Simulation summary

At the GGA-PBE level, B2 PtSc shows a lattice constant a of 3.302 Å, a density of 11.07 g/cm³ and a mean distance to the nearest neighbour of 2.859 Å. Experimentally, PtSc (Pm-3m) has a = 3.268 Å (CsCl type).

At the GGA-PBEsol level, MgSn3O4 (space group Amm2) (remark: doubtful: the cells may differ in a second way, such as a distortion that only some of them made, so their differences needn't come from the stated change) shows a calculated band gap of 0.49 eV.

According to LDA, cubic TiHfSrBaO₆ (space group F4̄3m, #216) has a formation energy of -3.59 eV/atom.

At the LDA level, a sheet of TiSeTe shows a density of states within about 0.2 eV of the Fermi level of 0.423 states/eV per atom.

At the GGA-PBE level, trigonal ordered ZnS₀.₇₅Se₀.₂₅ (space group P3m1, #156) ((0001)-plane biaxial strain: -1%) shows a lattice constant a of 3.861 Å, a lattice constant c of 25.68 Å, a density of 4.374 g/cm³, a mean distance to the nearest neighbour of 2.365 Å, a shortest distance from S to its first shell of neighbours of 2.348 Å and a longest distance from S to its first shell of neighbours of 2.363 Å.

According to GGA-PBE, cubic indium trifluoride (space group Pm3̄m, #221) has a volume of 18.4 Å³/atom. When InF3 (R-3c) is measured, the volume is 15.19 Å³/atom (diffraction).

At the r²SCAN level, rock-salt scandium(III) nitride (space group Fm3̄m, #225) shows a volume of 11.4 Å³/atom. Measurements on it find a volume of 11.39 Å³/atom (diffraction).

According to WC, L11 CuNi has a mean Fermi velocity of 3.367 10⁵ m/s.

At the GGA-PBE level, orthorhombic ordered Ge₀.₅Si₀.₅O₂ (space group Cmmm, #65) (-1.2% strain applied along the [100] axis) shows a static dielectric constant of 13.1.

According to GGA-PBEsol, tetragonal TiZrBa₂O₆ (space group P4/mmm, #123) (+2% biaxial strain parallel to (110), zero out-of-plane strain) (remark: doubtful) has a hole mass (harmonic mean over directions) of 1.328 m_e.

At the PBE+D3(BJ) level, trigonal MoWSSe₃ (space group P3m1, #156) (+0.8% strain applied along the [112̄0] axis) shows a volume of 19.3 Å³/atom.

According to vdW-DF-cx, orthorhombic Cs₃Cl₂Br (space group Immm, #71) (-1.2% strain applied along the [100] axis) has a volume of 43.5 Å³/atom.